formula  symmetry  system  theory  result  measured
Te₂As₂S  -  freestanding sheet, two layers, parallel, Te over Te  rVV10  E_vac − E_VBM 5.02 eV  -
Hf4ZrTiN2  Cmmm  1 + 1 superlattice  LDA  formation energy per atom -1.06 eV per atom  -
V-Pd-In compound V₄PdIn  Cmmm  -  PBEsol  V/N 14.4 Å³ per atom  -
Li-Cu-In compound LiCu₄In  F4̄3m  -  vdW-DF  N(E) within ~0.4 eV of EF 0.409 states/eV per atom  -
ordered Mo₀.₅W₀.₅Cr₂  F4̄3m  1 + 1 superlattice  optPBE-vdW  V/N 13.2 Å³ per atom  -
rock-salt SrO  Fm-3m  -  HSE06  V/N 17.2 Å³ per atom  volume = 17.19 Å³/atom (298 K, diffraction)
KBaP (potassium barium phosphide)  F4̄3m  -  AFQMC  V/N 36.4 Å³ per atom  -
HfFeIr2Co2AlGa  Pm  2 + 2 superlattice  HSE06  computed band gap 0.00 eV  -